DFT results

| crystal | space group | case | functional | remark | result | observed |
|---|---|---|---|---|---|---|
| wurtzite-derived Mg2SbN3 | - | - | PBEsol+D3(BJ) | - | volume per atom 13.2 Å³/atom | - |
| Na3WO3F3 | R3, No. 146 | under uniaxial strain of +2.4% in the [0001] direction | PBEsol | without LO-TO splitting | highest-frequency Γ mode without LO–TO splitting 912 cm⁻¹ | - |
| Mg2HgZn3Te6 | P3m1, No. 156 | - | AM05 | - | computed energy band gap 0.52 eV | - |
| YGe2 | P6/mmm, No. 191 | - | LDA | without LO-TO splitting | highest-frequency Γ mode without LO–TO splitting 208 cm⁻¹ | - |
| chalcopyrite-type ZnSnP2 | - | under uniaxial strain of -0.8% in the [001] direction | PET-OMat-S (machine-learned potential) | - | volume per atom 23.2 Å³/atom | - |
| PbAg2SiS3Se | P1, No. 1 | - | AM05 | - | hole effective mass (harmonic mean over directions) 0.582 m0 | - |
| Zr2CoIr3In2 | C222 | - | optB88-vdW+SOC | - | N(E) within ~0.2 eV of EF 0.342 states/eV per atom | - |
| CaGaAlSe4 | Cmcm, No. 63 | - | PBEsol | - | volume per atom 25.9 Å³/atom | - |
| tetradymite-type Bi2Te2Se | R-3m | +3% uniaxial strain along [1-100] | optB86b-vdW | - | ΔE vs. the undeformed cell 4.531 meV atom⁻¹; uniaxial stress (tension positive) 1.498 GPa | - |
| MgTiZn6 | P4/mmm, No. 123 | - | r2SCAN | - | computed energy band gap 0.00 eV | - |
| Sr3VO4 | P2/c | - | PET-OMat-S (machine-learned potential) | - | bulk modulus K 94 GPa | - |
| Mg2Zn3S5 | R3m, No. 160 | - | rMGGAC | - | computed Eg^dir 3.558 eV | - |
| Mg2Hg2ZnS5 | I-4m2, No. 119 | - | PBEsol | - | ΔHf -0.80 eV per atom | - |
| Ba2La2O5 | C2/m, No. 12 | in the Ba2Y2O5 lattice | r2SCAN | - | computed energy band gap 3.01 eV | - |
| cubic CaTiO3 | Pm-3m, No. 221 | - | r2SCAN | - | volume per atom 11.4 Å³/atom | CaTiO3 (Pnma): volume 11.18 Å³/atom (diffraction) |
| GaSbO4 | F-43m, No. 216 | - | TM | - | ΔHf -1.28 eV per atom | - |
| AlSb | P42/mnm | on the lattice of GaSb | HISS | - | computed Eg^dir 1.854 eV | unstrained AlSb (zincblende, F-43m): smallest direct gap 2.3 eV (295 K, critical point E0, electroreflectance) |
| In5Ga2As7 | I-4m2 | - | PBEsol | - | G_VRH 29.42 GPa; aggregate Young's modulus Y (VRH) 75.60 GPa; C11 103.1 GPa; C12 26.58 GPa; C13 45.59 GPa; C33 85.45 GPa | - |
| SrMgSb | I4/mmm, No. 139 | at 2 gigapascals | PBEsol | - | lowest zone-centre optic mode frequency (negative when imaginary) 66.62 cm⁻¹ | - |
| As5P3 | P3m1, No. 156 | under uniaxial strain of +3% in the [11-20] direction | r2SCAN+D3(BJ) | - | lowest zone-centre optic mode frequency (negative when imaginary) 82.91 cm⁻¹ | - |
| Cs4TlBr5 | I4, No. 79 | (001)-plane biaxial strain: +1% | HSE06 | - | computed Eg^dir 4.886 eV | - |
| SrSeO4 | I4_1/a, No. 88 | - | r2SCAN | - | lowest zone-centre optic mode frequency (negative when imaginary) 105.2 cm⁻¹; average ε∞ 2.957; directionally averaged long-wavelength refractive index 1.720; birefringence Δn (ne − no) -0.014 | - |
| Ca2MgNSb | P4/mmm, No. 123 | - | r2SCAN | - | ΔHf -1.12 eV per atom | - |
| Ga2SiS | I-42d, No. 122 | under uniaxial strain of +2% in the [100] direction | r2SCAN-L | - | volume per atom 21.7 Å³/atom | - |
| Hf2Si | I4/mcm | - | LDA | - | N(E) within ~0.2 eV of EF 0.415 states/eV per atom | - |
| InB4Sb5 | Imm2, No. 44 | - | OFR2 | - | volume per atom 20.7 Å³/atom | - |
| Ag2HgCl2Br2 | C2 | +2.25% shear strain between [001] and [010] | DD-PBE0 | - | computed energy band gap 3.30 eV | - |
| Ba2CaSe3 | P-3m1, No. 164 | - | HSE06 | - | computed Eg^dir 3.249 eV; hole effective mass (harmonic mean over directions) 0.505 m0 | - |
| CaAl2B2O7 | R32, No. 155 | at 2 gigapascals | HSEsol | - | computed energy band gap 6.49 eV | - |
| PbSi3C3Sn | Pm, No. 6 | - | PBEsol | - | N(E) within ~0.2 eV of EF 0.279 states/eV per atom | - |
| LiHg2GaTe4 | I-42m, No. 121 | - | HSE06 | - | electron effective mass 0.10 m0 | - |
| Ti2VSi2 | P4/mbm | -0.5% uniaxial strain along [110] | HSE06 | without LO-TO splitting | highest-frequency Γ mode without LO–TO splitting 508 cm⁻¹ | - |